We ran PBE+U on In$_{2}$Ni$_{9}$Gd in P4/mbm and found that its a is 8.233 Å and its unit cell dimension c is 4.846 Å. In experiments on In2Ni9Gd (P4/mbm), a = 8.232, c = 4.834 Å.
We ran rev-vdW-DF2 on SnGe$_{4}$STe$_{4}$ in R3m (+0.8% equibiaxial strain in (0001)) and found that its a is 4.225 Å, its unit cell dimension c is 52.95 Å, its crystal density is 5.792 g/cc, its mean nearest-neighbour distance is 2.841 Å, its distance from tellurium to the closest atom in its first coordination shell is 2.858 Å and its longest Te–neighbour distance in the first coordination sphere is 3.211 Å.
When ordered Zr$_{0.25}$Ti$_{0.75}$N in P4/mmm is calculated with PBEsol, the a is 3.057 Å, the unit cell dimension c is 8.601 Å, the crystal density is 6.009 g/cc and the mean nearest-neighbour distance is 2.088 Å.
When InP is calculated with PBEsol, the a is 5.869 Å, the crystal density is 4.789 g/cc, the mean nearest-neighbour distance is 2.542 Å, the distance from phosphorus to the closest atom in its first coordination shell is 2.542 Å and the longest P–neighbour distance in the first coordination sphere is 2.542 Å. Measurements on it find a = 5.869 Å (cubic) and a density of 4810 kg/m³ (zincblende, 298 K).
We ran PBE on Mn6AlGaC2 in Fm-3m (no spin) and found that its a is 7.573 Å, its crystal density is 6.889 g/cc and its mean nearest-neighbour distance is 2.050 Å.
When SnTiS$_{4}$ in P$\bar{3}$m1 (+2.4% equibiaxial strain in (0001)) is calculated with PBE+D3(BJ), the a is 3.615 Å, the unit cell dimension c is 11.14 Å, the crystal density is 3.883 g/cc, the mean nearest-neighbour distance is 2.518 Å, the distance from titanium to the closest atom in its first coordination shell is 2.470 Å and the longest Ti–neighbour distance in the first coordination sphere is 2.470 Å.
We ran PBEsol on TiSnO$_{3}$ in Amm2 and found that its a is 3.836 Å, its b-axis lattice constant is 5.601 Å, its unit cell dimension c is 5.782 Å, its crystal density is 5.737 g/cc, its mean nearest-neighbour distance is 1.926 Å and its distance from tin to the closest atom in its first coordination shell is 2.194 Å.
We ran r2SCAN on orthorhombic Cu$_{2}$GeSe$_{3}$ (-1% equibiaxial strain in (001)) and found that its a is 3.946 Å, its b-axis lattice constant is 11.61 Å, its unit cell dimension c is 5.608 Å, its crystal density is 5.643 g/cc, its mean nearest-neighbour distance is 2.380 Å and its distance from germanium to the closest atom in its first coordination shell is 2.368 Å. In the lab, Cu2GeSe3 (Imm2) shows a = 3.96, b = 11.86 Å (diffraction, on the paper's own axes). In the lab, unstrained Cu2GeSe3 (Imm2) shows a density of 5.57 g/cm³.
We ran PBEsol on VTi$_{6}$C$_{2}$N$_{5}$ in R3m and found that its a is 2.982 Å, its unit cell dimension c is 50.97 Å, its crystal density is 5.484 g/cc, its mean nearest-neighbour distance is 2.093 Å, its distance from vanadium to the closest atom in its first coordination shell is 2.052 Å and its longest V–neighbour distance in the first coordination sphere is 2.091 Å.
We ran PBE+D3(BJ) on 1T-PtSe2 in P-3m1 and found that its a is 3.772 Å, its unit cell dimension c is 4.819 Å, its crystal density is 9.872 g/cc, its mean nearest-neighbour distance is 2.526 Å, its distance from platinum to the closest atom in its first coordination shell is 2.526 Å and its longest Pt–neighbour distance in the first coordination sphere is 2.526 Å. In experiments on it, a = 3.728, c = 5.081 Å (1T) and the density is 9.53 g/cm³.
When Ti$_{2}$SrBaO$_{6}$ in Pm (under 1.5 GPa) is calculated with PBEsol, the a is 3.942 Å, the b-axis lattice constant is 3.918 Å, the unit cell dimension c is 7.869 Å, the crystal density is 5.693 g/cc, the mean nearest-neighbour distance is 2.064 Å and the distance from strontium to the closest atom in its first coordination shell is 2.657 Å.
We ran PBEsol on BiMn in P6$_{3}$/mmc (under 3 GPa) and found that its a is 4.160 Å, its unit cell dimension c is 5.542 Å, its crystal density is 10.55 g/cc, its mean nearest-neighbour distance is 2.772 Å, its distance from bismuth to the closest atom in its first coordination shell is 2.773 Å and its longest Bi–neighbour distance in the first coordination sphere is 2.773 Å. When BiMn (NiAs type, P63/mmc) at ambient pressure is measured, a = 4.28, c = 6.11 Å. When BiMn (low-temperature phase (LTP), P63/mmc) at ambient pressure is measured, the density is 9.013 g/cm³ (calculated from unit cell).
We ran PBE on Al$_{2}$MgSiO$_{6}$ in P$\bar{6}$m2 (under 3 GPa) and found that its a is 3.112 Å, its unit cell dimension c is 11.47 Å, its crystal density is 3.491 g/cc and its mean nearest-neighbour distance is 1.796 Å.
We ran PBE+U on VCdCu$_{5}$O$_{6}$ in Cc and found that its a is 5.584 Å, its b-axis lattice constant is 9.701 Å, its unit cell dimension c is 11.34 Å and its lattice angle β of the conventional cell is 90.40 °.
When Ni2AgCu3F12 in Cmmm is calculated with PBE+U, the a is 6.796 Å, the b-axis lattice constant is 6.919 Å and the unit cell dimension c is 9.510 Å.
We ran r2SCAN+D3(BJ) on ordered WSe$_{1.5}$S$_{0.5}$ in Cm (+1.6% equibiaxial strain in (001)) and found that its a is 11.50 Å, its b-axis lattice constant is 6.637 Å, its unit cell dimension c is 7.470 Å, its crystal density is 8.612 g/cc, its mean nearest-neighbour distance is 2.476 Å and its distance from tungsten to the closest atom in its first coordination shell is 2.414 Å.
When Fe$_{3}$Mn in P4/mmm (-1% equibiaxial strain in (110)) is calculated with PBE, the a is 4.028 Å, the unit cell dimension c is 2.774 Å, the crystal density is 8.211 g/cc, the mean nearest-neighbour distance is 2.445 Å, the distance from iron to the closest atom in its first coordination shell is 2.445 Å and the longest Fe–neighbour distance in the first coordination sphere is 2.445 Å.
When Al$_{3}$Ni in R$\bar{3}$m is calculated with r2SCAN, the a is 2.814 Å, the unit cell dimension c is 24.63 Å, the crystal density is 4.120 g/cc and the mean nearest-neighbour distance is 2.533 Å. Experiment gives Al3Ni (Pnma) a density of 3.957 g/cm³ (X-ray).
We ran PBEsol on 8H-SiC in P6$_{3}$mc (+1% equibiaxial strain in (0001)) and found that its a is 3.110 Å, its unit cell dimension c is 20.09 Å, its crystal density is 3.164 g/cc, its mean nearest-neighbour distance is 1.891 Å, its distance from carbon to the closest atom in its first coordination shell is 1.890 Å and its longest C–neighbour distance in the first coordination sphere is 1.901 Å. Experiment gives unstrained SiC (8H, P63mc) a = 3.078, c = 20.108 Å. Experiment gives unstrained SiC (α, P63mc) a density of 3.2 g/cm³ (ceramic, sintered).
We ran r2SCAN+D3(BJ) on AlB$_{5}$N$_{5}$P in P3m1 and found that its a is 2.594 Å, its unit cell dimension c is 18.88 Å, its crystal density is 2.748 g/cc and its mean nearest-neighbour distance is 1.616 Å.
When ScY$_{3}$O$_{6}$ in R3 is calculated with PBEsol, the a is 5.646 Å, the unit cell dimension c is 14.69 Å, the crystal density is 5.009 g/cc and the mean nearest-neighbour distance is 2.157 Å.
We ran PBEsol on NiBiO$_{3}$ in R3c (-0.8% equibiaxial strain in (0001)) and found that its a is 5.380 Å, its unit cell dimension c is 13.19 Å, its crystal density is 9.511 g/cc, its mean nearest-neighbour distance is 2.013 Å, its distance from bismuth to the closest atom in its first coordination shell is 2.365 Å and its longest Bi–neighbour distance in the first coordination sphere is 2.385 Å.
We ran PBE+U on InZn$_{5}$Eu$_{2}$ in Cmcm and found that its a is 4.572 Å, its b-axis lattice constant is 16.95 Å and its unit cell dimension c is 9.369 Å.
We ran PBEsol on a sheet of SnSb$_{2}$Te$_{4}$ and found that its a is 4.279 Å, its mean nearest-neighbour distance is 3.032 Å and its thickness d from the bottommost to the topmost atom is 11.00 Å.